LaHfNO2 in Pmma by r2SCAN meta-GGA (remark: doubtful: two programs disagree under PBEsol) -> electron effective mass 0.56 m₀
Ge3C2 in I-4m2, at 2 GPa by GFN1-xTB (tight binding) -> N(E) within ~0.2 eV of EF 0.317 states/eV per atom
W4Se5Te3 in Cm by rev-vdW-DF2 -> cell volume per atom 22.5 A^3/atom
MnFe₅Co₆ intermetallic in Cmmm by DFT (PBEsol) (remark: doubtful) -> B0 130 GPa
Magnéli phase Ti₉O₁₇, biaxially strained by +2% in the (010) plane by BEEF-vdW -> N(E) within ~0.4 eV of EF 0.572 states/eV per atom
nickel silver manganese oxide (NiAg₂Mn₂O₆) in R3, under 6 GPa by SCAN0 -> largest atomic spin magnetic moment 2.950 μB
YRu₂BP in Cmcm by DFT (PBEsol) -> θD from the mean sound velocity 434.4 K
SbSeCl in P63mc by r²SCAN+D4 -> cell volume per atom 28.2 A^3/atom
Ba₅As₂OTe in P4/mmm by r2SCAN meta-GGA -> θD from the mean sound velocity 207.1 K
ordered Mg₀.₅Zn₀.₅MoO₄ in P2 by AM05 (remark: doubtful: the differences between the cells may be largely numerical noise or rounding) -> hole effective mass mh* harmonically averaged over directions 2.251 m₀
zinc monosulfide (ZnS) in P3m1, biaxially strained by -1% in the (101̄0) plane by r2SCAN meta-GGA -> cell volume per atom 19.3 A^3/atom [experiment: unstrained ZnS (4-layer polytype, P63mc): volume 19.81 Å³/atom (diffraction)]
C14H12Br4 in P-1, at 0.5 GPa by rVV10 -> electron effective mass 0.91 m₀
LuScH2ClI3 in P3m1 by HSE06+D3 -> ρ_calc 5.653 g/cm³, mean nearest-neighbor separation 2.558 angstrom, a-axis lattice constant 3.788 angstrom, c 30.16 angstrom, mean distance d_avg of the 3 nearest atoms from the Lu site 2.188 angstrom
ilmenite-type magnesium metagermanate, -0.5% axial strain in the [0001] direction by r2SCAN meta-GGA -> cell volume per atom 9.7 A^3/atom [experiment: unstrained MgGeO3 (R-3): volume 9.67 Å³/atom (diffraction)]
Ba4CoCuSi6 in Fmm2 by DFT (PBEsol) -> aggregate compressional wave velocity VP 4.755 km/s, S-wave velocity of the polycrystalline material 2.756 km/s, θD from the mean sound velocity 315.5 K
CdHg3MgSe5 in C2221 by HSE06 hybrid DFT -> cell volume per atom 28.7 A^3/atom
scandium silver vanadium oxide (ScAgV₂O₇) in C2, -2.4% axial strain in the [100] direction by DFT (PBEsol) -> cell volume per atom 13.5 A^3/atom
lithium chromite (LiCrO₂) in C2/m, +1.5% biaxial strain parallel to (001), zero out-of-plane strain by DFT (PBEsol) -> net magnetization 0.00 μB/atom
Ti7Te in Fm-3m, at 9 GPa by DFT (PBEsol) -> cell volume per atom 15.7 A^3/atom
Co3Zn4 in R-3m, on the lattice of Ir3Zn4 by PBEsol+SOC (remark: doubtful: a control may not isolate what it is meant to, or may not be quite as described) -> net magnetization 0.41 μB/atom
YPd₂Zn₃ intermetallic in P6/mmm, in the unit cell of YPd₂Al₃ by r²SCAN+D3(BJ) -> N(E) within ~0.2 eV of EF 0.545 states/eV per atom
NaMgSbI₆ in P312 by DFT (PBEsol) (remark: doubtful) -> electron effective mass 0.91 m₀
AuBSe2 in I-42d by EV93 -> theoretical energy band gap 0.98 eV
NiAs-type magnesium telluride in P6₃/mmc, -1% axial strain in the [11̄00] direction by GLLB-SC -> electron effective mass 0.32 m₀